{"formula": "Ga2GeSiO7", "sg": "Cm", "case": "cell parameters taken from In2GeSiO7", "xc": "r²SCAN", "calculated smallest direct gap [eV]": 2.430}
{"formula": "Be (beryllium)", "sg": "P6_3/mmc", "xc": "PBEsol", "density of states within about 0.2 eV of the Fermi level [states/eV per atom]": 0.057, "Drude plasma energy (mean over directions) [eV]": 5.787, "Drude plasma energy (in the basal plane) [eV]": 6.182, "Drude plasma energy (along c) [eV]": 4.902, "resistivity times mean free path, ρλ (mean over directions) [10⁻¹⁶ Ω m²]": 18.64, "resistivity times mean free path, ρλ (in the basal plane) [10⁻¹⁶ Ω m²]": 16.73}
{"formula": "CdHg5Se6", "sg": "P1", "xc": "r²SCAN", "mean electron mass [electron masses]": 0.46}
{"formula": "V6SiAs", "sg": "Pm-3", "xc": "SCAN", "remark": "doubtful: it includes the strain energy of another functional's geometry", "energy of formation [eV per atom]": -0.52}
{"formula": "TaTiO4", "sg": "Cmmm", "xc": "PBE", "density [g/cm³]": 7.112, "mean distance to the nearest neighbour [Å]": 2.012, "lattice constant a [Å]": 6.663, "lattice constant b [Å]": 6.797, "lattice constant c [Å]": 3.019, "mean distance from the Ta site to its 6 nearest neighbours [Å]": 2.019}
{"formula": "Ti3Cr3Al2C4", "sg": "P3m1", "xc": "PBE", "density of states within about 0.4 eV of the Fermi level [states/eV per atom]": 0.619, "spin polarisation near the Fermi level [%]": 29.61, "largest spin moment on one atom [μB]": 1.454}
{"formula": "Sc2InN3", "sg": "P-3m1", "case": "uniaxially strained by -1% along [0001]", "xc": "PBEsol", "remark": "doubtful", "hole mass (harmonic mean over directions) [m_e]": 0.400}
{"formula": "NiGeAs", "sg": "F-43m", "xc": "PBE", "remark": "without LO-TO splitting", "top optical phonon [cm⁻¹]": 180}
{"formula": "alpha-europium(II) metaborate", "xc": "PBE+U", "net moment [μB per atom]": 1.00}
{"formula": "BaPbO3 (barium metaplumbate)", "sg": "Imma", "case": "initial space group C2/m", "xc": "vdW-DF", "remark": "doubtful: the gap is so narrow that the bands may be crossed or inverted", "calculated band gap [eV]": 0.13}
{"formula": "ordered PdNiSi0.5Ge1.5", "sg": "Pm", "xc": "MACE-MPA-0 (machine-learned potential)", "bulk modulus [GPa]": 120}
{"formula": "ordered In0.8Al0.2P", "sg": "R3m", "case": "uniaxially strained by +1% along [0001]", "xc": "vdW-DF-cx", "hole mass (harmonic mean over directions) [m_e]": 0.187}
{"formula": "ordered Cd0.4Hg0.4Zn0.2Se", "sg": "Imm2", "xc": "SCAN", "remark": "doubtful: the gap is so narrow that the bands may be inverted", "hole mass (harmonic mean over directions) [m_e]": 0.072}
{"formula": "face-centered cubic ruthenium", "xc": "GFN1-xTB (tight binding)", "volume [Å³ per atom]": 14.1, "lab value": "Ru (P63/mmc): volume 13.55 Å³/atom (diffraction)"}
{"formula": "ordered NiSi0.25Ge0.75", "sg": "Pm", "xc": "PBE", "density of states within about 0.2 eV of the Fermi level [states/eV per atom]": 0.282}
{"formula": "TaWCN", "sg": "P-6", "xc": "r²SCAN", "energy of formation [eV per atom]": -0.53}
{"formula": "HfZrO4", "sg": "P-4m2", "xc": "AM05", "lowest optical phonon at the zone centre (negative if imaginary) [cm⁻¹]": 87.54}
{"formula": "cubic scandium nitride", "case": "-3% isotropic strain within the (001) plane", "xc": "PBE", "lowest optical phonon at the zone centre (negative if imaginary) [cm⁻¹]": 189.3}
{"formula": "Nb3Mo3PtAl", "sg": "Pmm2", "case": "-1.5% isotropic strain within the (100) plane", "xc": "PBEsol", "lattice constant a [Å]": 5.058, "lattice constant b [Å]": 4.969, "lattice constant c [Å]": 4.968, "density [g/cm³]": 10.49, "mean distance to the nearest neighbour [Å]": 2.551, "shortest distance from Nb to its first shell of neighbours [Å]": 2.457}
{"formula": "cubic lead titanate", "sg": "Pm-3m", "case": "optimization started from an orthorhombic Pmmm cell", "xc": "MACE-MPA-0 (machine-learned potential)", "energy relative to the P4mm structure [meV/atom]": 47.41}
{"formula": "MoPI", "sg": "P-6m2", "case": "pressure: 1.5 GPa", "xc": "PBE", "density of states within about 0.2 eV of the Fermi level [states/eV per atom]": 0.717}
{"formula": "ordered Mo0.5W0.5O3", "sg": "P4mm", "xc": "PET-MAD-S 1.6 (machine-learned potential)", "lowest optical phonon at the zone centre (negative if imaginary) [cm⁻¹]": -178.4}
{"formula": "ordered In0.5Al0.5Sb", "sg": "P-4m2", "xc": "PBE", "volume [Å³ per atom]": 33.4}
{"formula": "Ba3Sn2", "sg": "P4_32_12", "case": "-1.5% [001] uniaxial strain, lateral dimensions fixed", "xc": "r²SCAN", "remark": "doubtful: the k-points may have missed a band edge, or a crossing of bands", "mean electron mass [electron masses]": 1.28}
{"formula": "TiMoCN", "sg": "P3m1", "case": "+1% [0001] uniaxial strain, lateral dimensions fixed", "xc": "PBE", "mean distance to the nearest neighbour [Å]": 2.161, "shortest distance from Mo to its first shell of neighbours [Å]": 2.177, "longest distance from Mo to its first shell of neighbours [Å]": 2.251}
{"formula": "chalcopyrite copper aluminum diselenide", "case": "+3% isotropic strain within the (001) plane", "xc": "PBEsol", "energy relative to the unstrained cell [meV/atom]": 8.915, "mean in-plane stress, positive in tension [GPa]": 2.210}
{"formula": "ordered Hf0.5Zr0.25Ti0.25S2", "sg": "P2/m", "case": "-2% isotropic strain within the (001) plane", "xc": "PBE+D3(BJ)", "remark": "doubtful: the gap is so narrow that the bands may be inverted", "hole mass (harmonic mean over directions) [m_e]": 0.333}
{"formula": "LiNbO3-type iron(II) titanate", "case": "cell parameters taken from MnTiO3", "xc": "vdW-DF-C09", "density of states within about 0.2 eV of the Fermi level [states/eV per atom]": 0.756, "largest spin moment on one atom [μB]": 3.355, "lab value": "unstrained FeTiO3 (ilmenite, R-3): ordered moment 4 μB (for Fe)"}
{"formula": "Nb3Si5C4Ge4", "sg": "Pm", "xc": "TPSS", "density of states within about 0.4 eV of the Fermi level [states/eV per atom]": 0.332}
{"formula": "ordered TiSSe0.5Te0.5", "sg": "P3m1", "xc": "rev-vdW-DF2", "density of states within about 0.2 eV of the Fermi level [states/eV per atom]": 0.503}
{"formula": "Ba4Ta2O9", "sg": "P63/m", "case": "+2.4% biaxial strain in the (0001) plane, other dimensions held", "xc": "HSEsol", "calculated smallest direct gap [eV]": 5.545}
{"formula": "Sb2Te3 (antimony telluride)", "case": "isolated sheet, -0.5% in-plane biaxial strain", "xc": "PBE+D3(BJ)", "ionization potential [eV]": 4.81}